First-principles data

crystal, symmetry, case, lab value, functional, result
Na2HgO2, "I4/mmm, #139", "(110) surface, film thickness 9.8 Å", -, DFT (PBE), surface energy 0.2 J m⁻²
hexagonal MoTe2, -, -, "MoTe2 (P21/m): formation enthalpy -84 kJ/mol (powder, 298.15 K, quoted from O'Hare and Hope)", rVV10, ΔH_f -0.2 eV per atom
ordered Hf0.5Zr0.5SSe, "Pm, #6", "neutral S on the Se site (S(Se)) (next to 2 Hf and 1 Zr), 24-atom simulation cell, with respect to the elemental phases", -, PBE+D3(BJ), E_f -0.5 eV
ZrSi2, "Fddd, #70", "(110) surface, film thickness 8.8 Å", -, DFT (PBEsol), "near-Fermi-level density of states (DOS, window half-width ≈ 0.2 eV) 0.573 states/eV per atom"